## Mn2NiO8 in P-3, spins parallel
r²SCAN+rVV10 results
largest on-site spin moment: 1.454 μB

## ZnMoF$_6$ in R$\bar{3}$, No. 148
AM05+U results
largest on-site spin moment: 1.719 μB

## Fe2Pt3Pd2 in C2/m, spins up-up-down
SCAN+rVV10 results
largest on-site spin moment: 3.391 μB
total energy with respect to the ferromagnetically initialised state: 197.3 meV per Fe atom

## Sc$_2$TiBiO$_6$ in R3, No. 146
r²SCAN+rVV10 results
largest on-site spin moment: 0.362 μB

## Li$_4$FeAs$_2$ in Immm, No. 71
HISS results
largest on-site spin moment: 3.331 μB

## VSi4C4Sn in Cm, on the lattice of PbSi4C4Sn
r2SCAN meta-GGA results
largest on-site spin moment: 0.991 μB

## UNCl in P4/nmm
vdW-DF2 results
largest on-site spin moment: 1.988 μB

## NiTa$_2$O$_6$ in Cmmm, No. 65
rMGGAC results
remark: not the ground state
largest on-site spin moment: 1.729 μB
experiment: NiTa2O6 (tri-rutile, P42/mnm): ordered moment 1.93 μB (for Ni, 2 K, neutron powder diffraction)

## NdOI in P4/nmm, No. 129
r²SCAN+D3(BJ) results
largest on-site spin moment: 2.895 μB

## Na$_2$FeO$_4$ in Cmcm, No. 63
PBE0 results
largest on-site spin moment: 1.525 μB

## MnBr$_2$ in C2/m, No. 12
optB86b-vdW results
largest on-site spin moment: 4.364 μB
experiment: MnBr2 (CdI2 type, P-3m1): ordered moment 5 μB (for Mn)

## U$_3$O$_8$ in Cmmm, No. 65, optimized from a Cmmm geometry
rVV10+U results
largest on-site spin moment: 0.878 μB

## Zn$_4$MnSe$_4$Te in I$\bar{4}$, No. 82
HSE06 hybrid DFT results
largest on-site spin moment: 4.558 μB

## NpNi$_2$Ge$_2$ in P4/mmm, No. 123, uniaxial [001] strain of +1.5%, laterally clamped
PBEsol+SOC results
largest on-site spin moment: 3.198 μB
largest single-atom μ$_{orb}$ (magnitude): 3.241 μB

## MnF3 in C2/c, spins 90° spiral
vdW-DF-cx+U results
remark: doubtful: it relaxed to a cell whose proportions differ from the given one's by over 8%
largest on-site spin moment: 3.863 μB
energy relative to the ferromagnetically initialized state: 26.68 meV per Mn atom
experiment: MnF3 (monoclinic, C2/c): ordered moment 4 μB (for Mn, neutron diffraction)

## MnTiF6 in P-1, -3% biaxial strain in the (010) plane
r2SCAN meta-GGA results
largest on-site spin moment: 4.362 μB
E(ε) − E(0): 4.677 meV per atom
mean in-plane stress σ$_∥$ (positive = tensile): -2.055 GPa